Calculated properties

- monoclinic NbAs$_{2}$ (space group C2/m), +1.2% (001) biaxial strain: PBEsol+DMFT maximum PM-phase persistent d-shell moment 0.032 μB, maximum instantaneous local moment of a d shell 1.712 μB, quasiparticle mass enhancement 1.059
- monoclinic FeRuSr$_{2}$S$_{6}$ (space group C2/m): HSE06 calculated band gap 0.00 eV
- orthorhombic CuC$_{2}$N$_{3}$ (space group Pnma), +1% (001) biaxial strain: HSE06 (remark: doubtful: it relaxed to a cell whose proportions differ from the given one's by over 8%) calculated band gap 4.70 eV
- monoclinic RuNa$_{3}$F$_{7}$ (space group Cm): SevenNet-l3i5 (machine-learned potential) bulk modulus K 28 GPa
- trigonal Hf$_{3}$S$_{5}$Te (space group P3m1), shear strain of +4.5% between the [11$\bar{2}$0] and [0001] directions: r²SCAN+D3(BJ) electronic density of states near the Fermi level (within about 0.2 eV) 0.186 states/eV per atom, energy relative to the unstrained structure 1.476 meV per atom, τ 0.438 GPa
- cubic CdReSr$_{2}$O$_{6}$ (space group Fm$\bar{3}$m): r2SCAN volume 13.8 A^3/atom
- hexagonal PdCaAs (space group P$\bar{6}$m2): SOGGA formation energy -0.92 eV/atom
- trigonal PtSn$_{2}$ZrS$_{8}$ (space group P3m1), +1% uniaxial strain parallel to [1$\bar{1}$00]: rev-vdW-DF2 (remark: doubtful) electron band mass 0.61 mₑ
- tetragonal AlAu$_{3}$ (space group I4/mmm): r²SCAN+rVV10 (remark: doubtful: it includes the strain energy of another functional's geometry) formation energy -0.20 eV/atom
- Ruddlesden-Popper SnBa$_{2}$O$_{4}$, -1% uniaxial strain parallel to [110]: HSE06 calculated band gap 4.47 eV
- hexagonal GaScHf$_{4}$N$_{2}$ (space group P$\bar{6}$m2), +1% uniaxial strain parallel to [1$\bar{1}$00]: r2SCAN electronic density of states near the Fermi level (within about 0.2 eV) 0.467 states/eV per atom, energy relative to the unstrained structure 1.159 meV per atom, longitudinal stress in uniaxial tension (+) or compression (−) 2.353 GPa
- orthorhombic Mo$_{3}$Nb$_{2}$Ti (space group Cmmm), +0.75% (010) biaxial strain: AM05 electronic density of states near the Fermi level (within about 0.2 eV) 1.067 states/eV per atom
- monoclinic Zn$_{2}$MgK$_{3}$P$_{3}$O$_{12}$ (space group C2), lattice fixed to that of K$_{3}$MgZn$_{2}$As$_{3}$O$_{12}$: HSE06 calculated band gap 5.84 eV
- BeCuGaSe3 (space group Cm), Cm order with 57% unlike pairs: r2SCAN volume 20.3 A^3/atom
- Rh2O3(II)-type Fe2O3 (space group Pbcn), -2.25% biaxial strain in the (100) plane: PBEsol net magnetization 0.40 μB/atom [experiment: unstrained Fe2O3 (maghemite (γ)): saturation moment per atom = 0.5 μB]
- ScGaO3 (space group Pmn21): evGW@r²SCAN calculated min. direct gap 5.954 eV
- monoclinic N (space group P2$_{1}$), at 1 GPa: B1WC calculated band gap 8.64 eV [experiment: N2 (Pa-3): optical gap = 8.5 eV (film, 6 K, VUV absorption)]
- tetragonal Cd$_{2}$TeSO$_{8}$ (space group P$\bar{4}$m2): r2SCAN electron band mass 0.51 mₑ
- cubic Mg$_{2}$GeO$_{4}$ (space group Fd$\bar{3}$m), at 7.5 GPa: HSE06 volume 9.6 A^3/atom [experiment: Mg2GeO4 (Fd-3m) at ambient pressure: volume = 10.01 Å³/atom (diffraction)]
- tetragonal W$_{2}$LaSiGeC (space group P4mm): PET-OMat-S (machine-learned potential) c$_{44}$ 74.21 GPa, VRH Poisson's ratio 0.265, longitudinal acoustic velocity (polycrystalline average) 5.192 km/s, aggregate shear-wave velocity V$_{S}$ 2.936 km/s, elastic Debye temperature θ$_{D}$ 378.6 K
- C22H18B2 (space group P21/c), at 4 GPa: HSE06+D3 volume 7.7 A^3/atom [experiment: C22H18B2 (P21/c) at ambient pressure: volume = 9.31 Å³/atom (108 K, diffraction)]
- Ga2SiGeO6 (space group P31m), at 6 GPa: SevenNet-0 (machine-learned potential) volume 12.0 A^3/atom
- VPd5Si (space group P4/mmm): PBEsol bulk modulus K 199 GPa
- monoclinic Zn$_{4}$Pt$_{4}$MgLi$_{3}$ (space group Cm): PET-OMat-S (machine-learned potential) Voigt–Reuss–Hill shear modulus 39.98 GPa, isotropic Young's modulus in the Voigt–Reuss–Hill (VRH) scheme 106.2 GPa, VRH Poisson's ratio 0.328, longitudinal acoustic velocity (polycrystalline average) 3.870 km/s, aggregate shear-wave velocity V$_{S}$ 1.957 km/s, elastic Debye temperature θ$_{D}$ 268.4 K
- cubic Fe$_{2}$MnSi (space group Fm$\bar{3}$m), -1.5% (001) biaxial strain: MS-B86bl net magnetization 0.75 μB/atom [experiment: unstrained Fe2MnSi (L2_1, Fm-3m): saturation moment per atom = 0.44 μB]
- monoclinic Co$_{2}$RuFeY$_{4}$ (space group Pm), +1.5% biaxial strain in (010), no Poisson relaxation: PBEsol ⟨d$_{NN}$⟩ 2.557 angstrom, minimum distance from Fe to its nearest neighbors 2.199 angstrom, first-shell Fe bond distance (max.) 2.199 angstrom
- rhombohedral Cu$_{6}$SrF$_{8}$ (space group R$\bar{3}$): evGW0@r²SCAN calculated min. direct gap 1.958 eV
- trigonal TaVSiC$_{3}$ (space group P3m1): optB88-vdW electronic density of states near the Fermi level (within about 0.2 eV) 0.472 states/eV per atom
- L12 Ni$_{3}$Si: MS2 electronic density of states near the Fermi level (within about 0.2 eV) 0.552 states/eV per atom, ⟨v$_{F}$⟩ 1.675 10⁵ m/s
- cubic SnAg$_{3}$ (space group Fm$\bar{3}$m), lattice fixed to that of Pd$_{3}$Sn: r²SCAN-L electronic density of states near the Fermi level (within about 0.2 eV) 0.206 states/eV per atom, ⟨v$_{F}$⟩ 12.83 10⁵ m/s
- hexagonal Co$_{6}$HfGe$_{6}$ (space group P6/mmm), -0.8% (10$\bar{1}$0) biaxial strain: PET-MAD-S 1.6 (machine-learned potential) volume 12.6 A^3/atom
- rhombohedral Ca$_{2}$NCl (space group R$\bar{3}$m): PBEsol static ε$_{r}$ 13.4